Formula & Symmetry & Case & Functional & Remark & Result & experimental value \\
\hline
V2Sn & I4/mmm & - & r2SCAN+D3(BJ) & - & energy of formation -0.11 eV/atom & - \\
SrBi2S6 & P-31m, No. 162 & - & GGA-PBEsol & without LO-TO splitting & top optical phonon 286 cm-1 & - \\
AgIn2NiBi2 & F222 & - & PBEsol+DMFT & - & largest lasting moment of a d shell in the paramagnet 0.081 μB; largest instantaneous moment of a d shell 0.975 μB; mass enhancement of the quasiparticles 1.174 & - \\
FrLaS2 & P63/mmc, No. 194 & - & HSE06 hybrid DFT & - & theoretical smallest direct gap 3.610 eV & - \\
cassiterite (SnO2) & - & (100) in-plane biaxial strain of +0.75% & PET-OMat-S+D3(BJ) (machine-learned potential) & - & volume 12.5 Å³/atom & unstrained SnO2 (P42/mnm): volume = 11.92 Å³/atom (diffraction) \\
Ba2Al4Si3Sn & P-4m2 & - & PET-MAD-S 1.6 (machine-learned potential) & - & volume 22.9 Å³/atom & - \\
Pd2InAl & Fm-3m, No. 225 & - & SevenNet-0 (machine-learned potential) & without LO-TO splitting & top optical phonon 176 cm-1 & - \\
PbGe2 & Imm2, No. 44 & lattice parameters set to SnGe2 values & GGA-PBEsol & - & density of states within about 0.2 eV of the Fermi level 0.118 states/eV per atom & - \\
ZrPtS4 & Cm, No. 8 & - & optB86b-vdW & - & volume 19.9 Å³/atom & - \\
CsGaH4 & F-43m, No. 216 & - & HISS & - & volume 20.4 Å³/atom & - \\
BaSr5Ni2O8 & C2 & - & LDA+U & doubtful: it includes the strain energy of another functional's geometry & energy of mixing from Ba3NiO4 and Sr3NiO4 in the R-3c structure 11.85 meV/atom & - \\
CuPbBi & F-43m, No. 216 & - & GGA-PBEsol & - & elastic constant C44 6.77 GPa; Poisson's ratio (Hill average) 0.392; longitudinal speed of sound in a polycrystal 2.798 km/s; transverse speed of sound in a polycrystal 1.178 km/s; elastic Debye temperature 135.7 K & - \\